Within DFT-r2SCAN, Cu4TeSe5 [Pmmn] is found to have a volumetric mass density of 6.15 g/cm3, an energy relative to the most stable decomposition products of 101 meV per atom, a cohesive energy (E_coh) of 3.11 eV per atom and an electronic DOS g(EF) of 0.64 per eV per atom.
Within GW (G₀W₀@r²SCAN), cubic Na2WO4 is found to have a calculated bandgap of 7.87 eV.
A substitutional P impurity at the S site in Zn2Ga2S5 [C2, no. 5] was studied in the study of a defect (r²SCAN, against HSE06's band edges), where its ΔEf of the defect at midgap under optimal growth conditions for its formation equals 1.16 eV.
Within DFT-r2SCAN, the (02-21) surface of ScTi2Mo2Tc2 [R-3m] is found to have a surface formation energy of 2.59 J/m².
Within DFT-HSE06, ordered Ba0.25Sr0.75TiO3 [I4mm, no. 107] is found to have a magnetic moment per atom of 0.00 μB per atom.
Within DFT-HSE06, MgSnF4 [P-1] is found to have a calculated bandgap of 4.67 eV.
Within a hybrid's calculation of manganese's light (HSE06 ΔSCF on r²SCAN+U's structure, scaled to measurement), ilmenite-type MgSnO3 is found to have a Mn²⁺ emission energy of 1.96 eV.
BeCN2 [Pbcm, no. 57] was studied in DFT-r2SCAN, where its volumetric mass density equals 2.19 g/cm3, its energy relative to the most stable decomposition products equals 10 meV per atom and its cohesive energy (E_coh) equals 5.84 eV per atom.